Simulation summary

With DFT-r2SCAN, we obtain for indium tellurate in P321, No. 150 a lattice thermal conductivity along a at 300 K by the Boltzmann equation in r2SCAN of 8.20 W/(m K), a lattice thermal conductivity along b at 300 K by the Boltzmann equation in r2SCAN of 8.20 W/(m K), a lattice thermal conductivity along c at 300 K by the Boltzmann equation in r2SCAN of 8.56 W/(m K), a free path beyond which half of the heat is carried at 300 K by the Boltzmann equation in r2SCAN of 96.4 nm, a mean lattice thermal conductivity with one isotope of each element at 300 K by the Boltzmann equation in r2SCAN of 8.38 W/(m K) and a share of the heat-carrying phonons' scattering that is by four-phonon collisions at 300 K by the Boltzmann equation in r2SCAN of 2.7 %.
Calculations on Cu2CdP8 in P1, No. 1 with r2SCAN+rVV10 yield a lattice thermal conductivity along a at 300 K by the Boltzmann equation in r2SCAN of 2.35 W/(m K), a lattice thermal conductivity along b at 300 K by the Boltzmann equation in r2SCAN of 2.37 W/(m K), a lattice thermal conductivity along c at 300 K by the Boltzmann equation in r2SCAN of 2.12 W/(m K), a free path beyond which half of the heat is carried at 300 K by the Boltzmann equation in r2SCAN of 75.1 nm, a mean lattice thermal conductivity with one isotope of each element at 300 K by the Boltzmann equation in r2SCAN of 2.26 W/(m K) and a share of the heat-carrying phonons' scattering that is by four-phonon collisions at 300 K by the Boltzmann equation in r2SCAN of 12.3 %.
With DFT-r2SCAN, we obtain for Ag2ZnO2 in C2/c, No. 15 a lattice thermal conductivity along a at 300 K by the Boltzmann equation in r2SCAN of 2.58 W/(m K), a lattice thermal conductivity along b at 300 K by the Boltzmann equation in r2SCAN of 1.56 W/(m K), a lattice thermal conductivity along c at 300 K by the Boltzmann equation in r2SCAN of 4.21 W/(m K), a free path beyond which half of the heat is carried at 300 K by the Boltzmann equation in r2SCAN of 7.6 nm, a mean lattice thermal conductivity with one isotope of each element at 300 K by the Boltzmann equation in r2SCAN of 2.97 W/(m K) and a share of the heat-carrying phonons' scattering that is by four-phonon collisions at 300 K by the Boltzmann equation in r2SCAN of 23.0 %.
With DFT-r2SCAN, we obtain for GdLuO3 in Ibca (remark: without scattering by spins) a lattice thermal conductivity along a at 300 K by the Boltzmann equation in r2SCAN of 10.76 W/(m K), a lattice thermal conductivity along b at 300 K by the Boltzmann equation in r2SCAN of 10.91 W/(m K), a lattice thermal conductivity along c at 300 K by the Boltzmann equation in r2SCAN of 10.60 W/(m K), a mean lattice thermal conductivity with one isotope of each element at 300 K by the Boltzmann equation in r2SCAN of 10.80 W/(m K) and a lattice thermal conductivity in its best direction at 300 K by the Boltzmann equation in r2SCAN of 10.91 W/(m K).
Calculations on Cs2Sr2SbAsO6 in P3, No. 143 with DFT-r2SCAN yield a lattice thermal conductivity along a at 300 K by the Boltzmann equation in r2SCAN of 1.69 W/(m K), a lattice thermal conductivity along b at 300 K by the Boltzmann equation in r2SCAN of 1.69 W/(m K), a lattice thermal conductivity along c at 300 K by the Boltzmann equation in r2SCAN of 0.59 W/(m K), a free path beyond which half of the heat is carried at 300 K by the Boltzmann equation in r2SCAN of 18.2 nm, a mean lattice thermal conductivity with one isotope of each element at 300 K by the Boltzmann equation in r2SCAN of 1.32 W/(m K) and a share of the heat-carrying phonons' scattering that is by four-phonon collisions at 300 K by the Boltzmann equation in r2SCAN of 10.9 %.
With DFT-r2SCAN, we obtain for α-aluminum oxide a lattice thermal conductivity along a at 300 K by the Boltzmann equation in r2SCAN of 34.67 W/(m K), a lattice thermal conductivity along b at 300 K by the Boltzmann equation in r2SCAN of 34.67 W/(m K), a lattice thermal conductivity along c at 300 K by the Boltzmann equation in r2SCAN of 38.19 W/(m K), a free path beyond which half of the heat is carried at 300 K by the Boltzmann equation in r2SCAN of 49.4 nm, a mean lattice thermal conductivity with one isotope of each element at 300 K by the Boltzmann equation in r2SCAN of 35.90 W/(m K) and a share of the heat-carrying phonons' scattering that is by four-phonon collisions at 300 K by the Boltzmann equation in r2SCAN of 3.0 %. Measurements on Al2O3 (R-3c) find a thermal conductivity of 30.3 W/(m K) (sapphire, single crystal, in the basal plane) and a thermal conductivity of 39.4 W/(m K) (along c, 295 K, laser flash).
With DFT-r2SCAN, we obtain for tetragonal yttrium oxyfluoride in P4/nmm, No. 129 a lattice thermal conductivity along a at 300 K by the Boltzmann equation in r2SCAN of 6.80 W/(m K), a lattice thermal conductivity along b at 300 K by the Boltzmann equation in r2SCAN of 6.80 W/(m K), a lattice thermal conductivity along c at 300 K by the Boltzmann equation in r2SCAN of 3.84 W/(m K), a free path beyond which half of the heat is carried at 300 K by the Boltzmann equation in r2SCAN of 4.1 nm, a mean lattice thermal conductivity with one isotope of each element at 300 K by the Boltzmann equation in r2SCAN of 5.82 W/(m K) and a share of the heat-carrying phonons' scattering that is by four-phonon collisions at 300 K by the Boltzmann equation in r2SCAN of 9.0 %.
Calculations on SrCaZnP2 in Cmc2_1, No. 36 with DFT-r2SCAN yield a lattice thermal conductivity along a at 300 K by the Boltzmann equation in r2SCAN of 4.16 W/(m K), a lattice thermal conductivity along b at 300 K by the Boltzmann equation in r2SCAN of 1.05 W/(m K), a lattice thermal conductivity along c at 300 K by the Boltzmann equation in r2SCAN of 1.97 W/(m K), a free path beyond which half of the heat is carried at 300 K by the Boltzmann equation in r2SCAN of 19.6 nm, a mean lattice thermal conductivity with one isotope of each element at 300 K by the Boltzmann equation in r2SCAN of 2.42 W/(m K) and a share of the heat-carrying phonons' scattering that is by four-phonon collisions at 300 K by the Boltzmann equation in r2SCAN of 4.6 %.
With DFT-r2SCAN, we obtain for Ti3Sn7O20 in Cmmm, No. 65 a lattice thermal conductivity along a at 300 K by the Boltzmann equation in r2SCAN of 15.48 W/(m K), a lattice thermal conductivity along b at 300 K by the Boltzmann equation in r2SCAN of 14.59 W/(m K), a lattice thermal conductivity along c at 300 K by the Boltzmann equation in r2SCAN of 18.67 W/(m K), a free path beyond which half of the heat is carried at 300 K by the Boltzmann equation in r2SCAN of 58.1 nm, a mean lattice thermal conductivity with one isotope of each element at 300 K by the Boltzmann equation in r2SCAN of 16.61 W/(m K) and a share of the heat-carrying phonons' scattering that is by four-phonon collisions at 300 K by the Boltzmann equation in r2SCAN of 4.0 %.
Calculations on 2H-WSe2 in P63/mmc with r2SCAN+rVV10 yield a lattice thermal conductivity along a at 300 K by the Boltzmann equation in r2SCAN of 57.50 W/(m K), a lattice thermal conductivity along b at 300 K by the Boltzmann equation in r2SCAN of 57.50 W/(m K), a lattice thermal conductivity along c at 300 K by the Boltzmann equation in r2SCAN of 2.72 W/(m K), a free path beyond which half of the heat is carried at 300 K by the Boltzmann equation in r2SCAN of 151.0 nm, a mean lattice thermal conductivity with one isotope of each element at 300 K by the Boltzmann equation in r2SCAN of 42.24 W/(m K) and a share of the heat-carrying phonons' scattering that is by four-phonon collisions at 300 K by the Boltzmann equation in r2SCAN of 2.0 %. Experiment gives it a thermal conductivity of 40 W/(m K) (in the basal plane, 295 K, time-domain thermoreflectance) and a thermal conductivity of 2 W/(m K) (along c, bulk).
With r2SCAN+rVV10, we obtain for ordered Sn0.5Ge0.5Te in Pm, No. 6 a lattice thermal conductivity along a at 300 K by the Boltzmann equation in r2SCAN of 2.19 W/(m K), a lattice thermal conductivity along b at 300 K by the Boltzmann equation in r2SCAN of 2.93 W/(m K), a lattice thermal conductivity along c at 300 K by the Boltzmann equation in r2SCAN of 2.19 W/(m K), a free path beyond which half of the heat is carried at 300 K by the Boltzmann equation in r2SCAN of 8.8 nm, a mean lattice thermal conductivity with one isotope of each element at 300 K by the Boltzmann equation in r2SCAN of 2.47 W/(m K) and a share of the heat-carrying phonons' scattering that is by four-phonon collisions at 300 K by the Boltzmann equation in r2SCAN of 13.1 %.
With r2SCAN+rVV10, we obtain for Ag2Ga2Te3Se in C2, No. 5 a lattice thermal conductivity along a at 300 K by the Boltzmann equation in r2SCAN of 1.04 W/(m K), a lattice thermal conductivity along b at 300 K by the Boltzmann equation in r2SCAN of 1.09 W/(m K), a lattice thermal conductivity along c at 300 K by the Boltzmann equation in r2SCAN of 1.09 W/(m K), a free path beyond which half of the heat is carried at 300 K by the Boltzmann equation in r2SCAN of 21.5 nm, a mean lattice thermal conductivity with one isotope of each element at 300 K by the Boltzmann equation in r2SCAN of 1.06 W/(m K) and a share of the heat-carrying phonons' scattering that is by four-phonon collisions at 300 K by the Boltzmann equation in r2SCAN of 25.2 %.
Calculations on Ruddlesden-Popper Ba2ZrO4 in I4/mmm, No. 139 with DFT-r2SCAN yield a lattice thermal conductivity along a at 300 K by the Boltzmann equation in r2SCAN of 3.95 W/(m K), a lattice thermal conductivity along b at 300 K by the Boltzmann equation in r2SCAN of 3.95 W/(m K), a lattice thermal conductivity along c at 300 K by the Boltzmann equation in r2SCAN of 2.95 W/(m K), a free path beyond which half of the heat is carried at 300 K by the Boltzmann equation in r2SCAN of 11.0 nm, a mean lattice thermal conductivity with one isotope of each element at 300 K by the Boltzmann equation in r2SCAN of 3.63 W/(m K) and a share of the heat-carrying phonons' scattering that is by four-phonon collisions at 300 K by the Boltzmann equation in r2SCAN of 18.2 %.
Calculations on HgTaO3 in P-4n2 with DFT-r2SCAN yield a lattice thermal conductivity along a at 300 K by the Boltzmann equation in r2SCAN of 1.91 W/(m K), a lattice thermal conductivity along b at 300 K by the Boltzmann equation in r2SCAN of 1.91 W/(m K), a lattice thermal conductivity along c at 300 K by the Boltzmann equation in r2SCAN of 2.11 W/(m K), a free path beyond which half of the heat is carried at 300 K by the Boltzmann equation in r2SCAN of 7.3 nm, a mean lattice thermal conductivity with one isotope of each element at 300 K by the Boltzmann equation in r2SCAN of 2.00 W/(m K) and a share of the heat-carrying phonons' scattering that is by four-phonon collisions at 300 K by the Boltzmann equation in r2SCAN of 9.1 %.
With r2SCAN+rVV10, we obtain for MgIn2SnAs4 in I-42m, No. 121 a lattice thermal conductivity along a at 300 K by the Boltzmann equation in r2SCAN of 12.66 W/(m K), a lattice thermal conductivity along b at 300 K by the Boltzmann equation in r2SCAN of 12.66 W/(m K), a lattice thermal conductivity along c at 300 K by the Boltzmann equation in r2SCAN of 12.52 W/(m K), a free path beyond which half of the heat is carried at 300 K by the Boltzmann equation in r2SCAN of 275.3 nm, a mean lattice thermal conductivity with one isotope of each element at 300 K by the Boltzmann equation in r2SCAN of 12.71 W/(m K) and a share of the heat-carrying phonons' scattering that is by four-phonon collisions at 300 K by the Boltzmann equation in r2SCAN of 13.8 %.
Calculations on Tl2AgAl3Si3O12 in Cc with DFT-r2SCAN yield a lattice thermal conductivity along a at 300 K by the Boltzmann equation in r2SCAN of 1.30 W/(m K), a lattice thermal conductivity along b at 300 K by the Boltzmann equation in r2SCAN of 1.17 W/(m K), a lattice thermal conductivity along c at 300 K by the Boltzmann equation in r2SCAN of 1.17 W/(m K), a free path beyond which half of the heat is carried at 300 K by the Boltzmann equation in r2SCAN of 2.8 nm, a mean lattice thermal conductivity with one isotope of each element at 300 K by the Boltzmann equation in r2SCAN of 1.21 W/(m K) and a share of the heat-carrying phonons' scattering that is by four-phonon collisions at 300 K by the Boltzmann equation in r2SCAN of 21.6 %.